{"formula": "Nb2NiAl3", "sg": "P63/mmc", "xc": "PET-OMat-S (machine-learned potential)", "remark": "without LO-TO splitting", "ω_max(Γ) [cm^-1]": 516}
{"formula": "ScW2B4", "sg": "Immm", "xc": "HSE06", "volume per atom [A^3/atom]": 9.9}
{"formula": "zirconium molybdenum nitride ZrMoN2", "sg": "P-6", "xc": "r2SCAN", "mean density of states in a window of roughly ±0.4 eV centred on EF [states/eV per atom]": 0.197}
{"formula": "ordered Si0.5Sn0.5", "sg": "Pmma", "case": "+3.6% biaxial strain in the (001) plane, other dimensions held", "xc": "SCAN0", "calculated band gap Eg [eV]": 0.25}
{"formula": "intermetallic CrRh2Sn", "sg": "I4/mmm", "case": "+1% uniaxial strain along [110]", "xc": "r2SCAN", "lattice parameter a [angstrom]": 4.128, "lattice parameter c [angstrom]": 7.136, "density ρ [g/cm³]": 10.28, "mean nearest-neighbour distance [angstrom]": 2.728, "shortest center-to-vertex distance in the Rh coordination polyhedron [angstrom]": 2.728, "distance from rhodium to the furthest atom in its first coordination sphere [angstrom]": 2.933, "lab value": "unstrained CrRh2Sn (tetragonally distorted Heusler, I4/mmm): a = 4.093, c = 7.291 Å"}
{"formula": "Sc4YAlN6", "sg": "Amm2", "xc": "TM", "ΔHf [eV per atom]": -1.74}
{"formula": "Sc2O2S", "sg": "P-3m1", "xc": "r2SCAN", "volume per atom [A^3/atom]": 13.6, "lab value": "Sc2O2S (P63/mmc): volume = 13.43 Å³/atom (diffraction)"}
{"formula": "ordered TiMoS2.5Se1.5", "sg": "P3m1", "case": "+1.12% shear strain between [11-20] and [1-100]", "xc": "r2SCAN+D3(BJ)", "mean nearest-neighbour distance [angstrom]": 2.440, "shortest center-to-vertex distance in the S coordination polyhedron [angstrom]": 2.387, "distance from sulfur to the furthest atom in its first coordination sphere [angstrom]": 2.437}